DFT results

DFT (PBE) run on cubic CaB6 in Pm-3m, No. 221 finished: cell volume per atom = 10.2 Å³ per atom; vs experiment: volume 10.17 Å³/atom (diffraction)
vdW-DF2 run on tetragonal LiInO2 in P4/mmm, No. 123 finished: cell volume per atom = 11.6 Å³ per atom
rev-vdW-DF2 run on monoclinic Sn2Ge2Se3Te in Pm, No. 6, +1.6% uniaxial strain along [010] finished: cell volume per atom = 27.0 Å³ per atom
PET-OMat-S (machine-learned potential) run on wurtzite HgTe finished: cell volume per atom = 37.0 Å³ per atom; vs experiment: HgTe (F-43m): volume 34.01 Å³/atom (diffraction)
DFT (PBE) run on tetragonal GeWO5 in I4mm, No. 107, at 20 GPa finished: cell volume per atom = 14.3 Å³ per atom
vdW-DF-cx run on hexagonal TlIn2 in P6/mmm, No. 191 finished: cell volume per atom = 27.7 Å³ per atom
DFT (LDA) run on monoclinic ordered In0.75Ga0.25N in Pm, No. 6, +1.5% biaxial strain in the (001) plane finished: cell volume per atom = 14.2 Å³ per atom
DFT (PBE) run on cubic PdSe2 finished: cell volume per atom = 20.5 Å³ per atom; vs experiment: PdSe2 (Pbca): volume 21.20 Å³/atom (diffraction)